Computed values

According to r2SCAN+D3(BJ), a S-for-I substitution (S_I) (site 2 of 2) in β-BiI (substituted fraction x = 1/12) has a lattice constant a of 14.64 Å, a lattice constant b of 4.346 Å, a lattice constant c of 10.66 Å, a mean distance from the doped site to its 2 nearest neighbours of 2.601 Å and a change in volume per atom of -2.669 %.
At the r2SCAN level, a Ga-for-Pb substitution (Ga_Pb) in rock-salt PbSe (substituted fraction x = 1/16) shows a lattice constant a of 6.144 Å, a mean distance from the doped site to its 6 nearest neighbours of 2.937 Å and a change in volume per atom of -1.662 %.
At the r2SCAN level, tetragonal Ru₄GeP (P4mm) shows a lattice constant a of 3.788 Å, a lattice constant c of 5.897 Å, a density of 9.968 g/cm³, a mean distance to the nearest neighbour of 2.323 Å and a mean distance from P to its 5 nearest neighbours of 2.339 Å.
According to PBEsol, a film, in (100) orientation, of MnP (~8 Å thick) has a lattice constant a of 3.074 Å, a lattice constant b of 5.797 Å, a mean distance to the nearest neighbour of 2.262 Å and a height between the outermost atoms of 7.021 Å.
At the PBEsol level, trigonal AlBaSiH (P3m1) shows a lattice constant a of 4.307 Å, a lattice constant c of 5.085 Å, a density of 3.931 g/cm³, a mean distance to the nearest neighbour of 2.144 Å and a shortest distance between two atoms of 1.750 Å. In experiments on it, a = 4.309 Å (powder).
At the PBEsol level, a 2D sheet of HfSSe shows a lattice constant a of 3.653 Å and a height between the outermost atoms of 3.021 Å.
At the r2SCAN+D3(BJ) level, Bi3Sb3Se4Te5 (P1) shows a lattice constant a of 4.219 Å, a lattice constant b of 10.54 Å and a lattice constant c of 11.17 Å.
According to r2SCAN, Ga substituting for Cr in rutile CrO2 (P42/mnm) (1 in 8) has a lattice constant a of 4.426 Å, a lattice constant c of 2.922 Å, a mean distance from the doped site to its 6 nearest neighbours of 1.953 Å and a change in volume per atom of 0.462 %.
At the PBE level, a N-for-C substitution (N_C) (next to 1 Si) in trigonal ordered Ge₀.₅SiSn₀.₅C (P3m1) (doped with 12.5% nitrogen) shows a lattice constant a of 3.521 Å, a lattice constant c of 8.815 Å, a mean distance from the doped site to its nearest neighbour of 1.809 Å and a change in volume per atom of -0.160 %.
At the PBEsol level, Zr substituting for Ti in ScTiH4 (R-3m) (1 in 4) shows a lattice constant a of 3.246 Å, a lattice constant c of 15.89 Å, a mean distance from the doped site to its 8 nearest neighbours of 2.032 Å and a change in volume per atom of 3.390 %.
At the PBEsol level, rhombohedral Sc₂CdO₄ (R3m) shows a lattice constant a of 6.316 Å, a lattice constant c of 16.15 Å, a density of 4.755 g/cm³, a mean distance to the nearest neighbour of 2.059 Å and a mean distance from Cd to its 4 nearest neighbours of 2.273 Å.
According to r2SCAN, Pd11AuAl18 (P31m) has a lattice constant a of 7.303 Å and a lattice constant c of 10.39 Å.
According to PBEsol, CoSe (P63/mmc) has a lattice constant a of 3.549 Å, a lattice constant c of 5.103 Å, a density of 8.227 g/cm³, a mean distance to the nearest neighbour of 2.414 Å and a shortest distance between two atoms of 2.414 Å. Measurements on CoSe (P63/mmc) find a = 3.61, c = 5.28 Å (freboldite) and a density of 7.65 g/cm³ (hexagonal, 298 K).
According to r2SCAN, a Zn-for-Pd substitution (Zn_Pd) in tetragonal Al₈Pd₄Th (I4/mmm) (doped with 6.25% zinc) has a lattice constant a of 8.896 Å, a lattice constant c of 5.391 Å, a mean distance from the doped site to its 10 nearest neighbours of 2.698 Å and a change in volume per atom of 0.055 %.
According to PBE, tetragonal ordered BaHf₀.₅Zr₀.₅O₃ (P4/mmm) has a lattice constant a of 5.969 Å and a lattice constant c of 4.220 Å.
At the PBEsol level, trigonal ordered Mg₀.₂₅Zn₀.₇₅S₀.₅Se₀.₅ (P3m1) shows a lattice constant a of 3.924 Å, a lattice constant c of 12.97 Å, a density of 4.249 g/cm³, a mean distance to the nearest neighbour of 2.391 Å and a shortest distance between two atoms of 2.328 Å.